{"compound": "SnBi2Te4", "system": "iodine-on-tellurium substitution (6-fold site) in a sheet, 25% I", "method": "DFT (PBE)", "remark": "doubtful", "work function [eV]": 4.05}
{"compound": "WNi(110) surface", "space_group": "P4/mmm", "system": "5.6 Å film", "method": "DFT (PBEsol)", "near-Fermi-level density of states (DOS, window half-width ≈ 0.2 eV) [states/eV per atom]": 1.064}
{"compound": "InBP2(11-20) surface", "space_group": "R3m", "system": "7.3 Å film", "method": "DFT (PBE)", "theoretical E_gap [eV]": 0.60}
{"compound": "W2MoSi6", "space_group": "C222", "system": "neutral Mo vacancy, 36-atom cell, from the pure elements", "method": "PET-OMAD-S (machine-learned potential)", "defect formation energy [eV]": 3.03}
{"compound": "Cs2SnBrCl5(100) surface", "space_group": "I4mm", "system": "14.8 Å film", "method": "r2SCAN meta-GGA", "EA [eV]": 4.53}
{"compound": "BiSbTe3", "system": "selenium-on-tellurium substitution (next to 2 Bi and 1 Sb) in a sheet, 1 in 12", "method": "HSE06@PBE", "remark": "doubtful", "E_vac − E_VBM [eV]": 5.28}
{"compound": "Al2SeS", "space_group": "P-6m2", "system": "neutral Al-on-Se antisite, 32-atom cell, from the pure elements", "method": "PBE+D3(BJ)", "defect formation energy [eV]": 4.14}
{"compound": "SnGeSi4N8", "space_group": "Pm", "system": "neutral silicon monovacancy (site 1 of 4), 28-atom cell", "method": "AM05", "M_tot per cell [μ_B]": 3.998, "highest spin moment of any atom [μ_B]": 0.894}
{"compound": "natroxalate (NaCO2)", "system": "(001) facet, 15.6 Å film", "method": "SevenNet-0+D3(BJ) (machine-learned potential)", "specific surface energy [J/m²]": 1.51}
{"compound": "NiPS3", "space_group": "C2/m", "system": "sheet, 2 layers", "method": "PBE+D3(BJ)", "remark": "not the ground state", "near-Fermi-level density of states (DOS, window half-width ≈ 0.2 eV) [states/eV per atom]": 0.249, "spin polarization near the Fermi level [%]": -4.87, "highest spin moment of any atom [μ_B]": 1.230}
{"compound": "In3Ga2P5", "space_group": "I-4m2", "method": "DFT (PBE)", "minimum optical phonon frequency ω_min at the Γ point (imaginary modes negative) [cm-1]": 50.66}
{"compound": "CaRh2", "space_group": "Fd-3m", "method": "DFT (PBE)", "unit-cell parameter a [angstrom]": 7.563, "experiment": "a = 7.533 Å (powder)"}